First-principles data

With HSE06, we obtain for Ti3TaIn2C2 (P3m1) an average volume per atom of 14.9 Å³/atom. With PBEsol, we obtain for BaAu2O4 (barium gold oxide) (I41/a, tetragonal) an average volume per atom of 15.1 Å³/atom. Experimentally, it has a volume of 15.14 Å³/atom (diffraction). Calculations on BaSrCu2Si2 (barium strontium copper silicide) (P-3m1, trigonal) with PBEsol+D3 yield an average volume per atom of 22.6 Å³/atom. Calculations on ordered Ta0.2Nb0.8 (I4/m, tetragonal) with r2SCAN+SOC yield an average volume per atom of 18.0 Å³/atom. With PET-OMat-S (machine-learned potential), we obtain for Ba2Ir2Zn intermetallic (Immm, orthorhombic) an average volume per atom of 25.7 Å³/atom. Calculations on NbWRuC (niobium tungsten ruthenium carbide) (P-6m2, hexagonal) with HSE06 yield an average volume per atom of 13.1 Å³/atom. Calculations on Sr2HfO4 (Pbam) with r2SCAN+D3(BJ)-ATM yield an average volume per atom of 14.7 Å³/atom. With r2SCAN+rVV10, we obtain for Mo2ReSe2Te4 (P-6m2, hexagonal) an average volume per atom of 24.9 Å³/atom. With r2SCAN+D3(BJ), we obtain for K2LiNaSSe (Pmm2, orthorhombic) ((100) biaxial strain, ε = +1%) an average volume per atom of 24.9 Å³/atom. With PET-OMAD-S (machine-learned potential), we obtain for HfSnO4 (hafnium tin oxide) (Pmn21, orthorhombic) an average volume per atom of 10.2 Å³/atom. With vdW-DF2, we obtain for ZnCdOS (Cc) an average volume per atom of 19.7 Å³/atom. Calculations on S5SeSn3 (P3m1, trigonal) with HSE06+D3(BJ) yield an average volume per atom of 21.7 Å³/atom. Calculations on Hg2SeS (P1) with SCAN+rVV10 yield an average volume per atom of 25.8 Å³/atom. With r2SCAN, we obtain for AgAs2In3Se2 (P-4m2, tetragonal) an average volume per atom of 28.3 Å³/atom. With HSEsol, we obtain for PtNi2Si4 (platinum nickel silicide) (R-3m, rhombohedral) (under an applied pressure of 3 GPa) an average volume per atom of 13.0 Å³/atom. Calculations on TaSnSe2 (P-6m2) with HSE06 yield an average volume per atom of 23.3 Å³/atom. With r2SCAN+SOC, we obtain for Nb9Fe2Ru intermetallic (C2/m, monoclinic) ((001) biaxial strain, ε = -1%) an average volume per atom of 16.1 Å³/atom. With PBEsol, we obtain for Al5AsNP2Sb (Cm, monoclinic) an average volume per atom of 19.7 Å³/atom. With r2SCAN+SOC, we obtain for Zr4CuPdAs6 (I-42m) an average volume per atom of 18.7 Å³/atom. Calculations on PtAg3 intermetallic (Pm-3m, cubic) with rSCAN yield an average volume per atom of 16.6 Å³/atom. With PBEsol, we obtain for Pb3CdS4 (lead cadmium sulfide) (R-3m, rhombohedral) an average volume per atom of 24.1 Å³/atom. Calculations on CNZr2 (P4mm, tetragonal) with SevenNet-l3i5 (machine-learned potential) yield an average volume per atom of 12.8 Å³/atom. Calculations on TaNbW8Mo2 intermetallic (P-1, triclinic) with SevenNet-l3i5 (machine-learned potential) yield an average volume per atom of 16.4 Å³/atom. Calculations on NiAl7 intermetallic (Fm-3m, cubic) with vdW-DF-C09 yield an average volume per atom of 15.1 Å³/atom. With LDA, we obtain for BeZn2OTe2 (P63mc) an average volume per atom of 19.9 Å³/atom. With LDA, we obtain for Cs2PbI2At2 (I4/mmm) (at 1.5 GPa) an average volume per atom of 46.7 Å³/atom. With r2SCAN+rVV10, we obtain for Sr2Ni2Ru2Si3Ge (C2) an average volume per atom of 17.5 Å³/atom. With r2SCAN, we obtain for Cd3Se3TeZn (Cm, monoclinic) (-1.5% axial strain in the [100] direction) an average volume per atom of 28.6 Å³/atom. Calculations on V2O (P-3m1) with revTPSS yield an average volume per atom of 10.4 Å³/atom. With PBEsol+U, we obtain for strontium nickelate (P63mc, hexagonal) an average volume per atom of 11.6 Å³/atom. Calculations on BiNa2Se2Te2Y (P2/m, monoclinic) with PBEsol yield an average volume per atom of 28.8 Å³/atom. Calculations on VNb4 intermetallic (C2/m, monoclinic) with HSEsol (remark: doubtful: it relaxed to a cell whose proportions differ from the given one's by over 8%) yield an average volume per atom of 16.6 Å³/atom.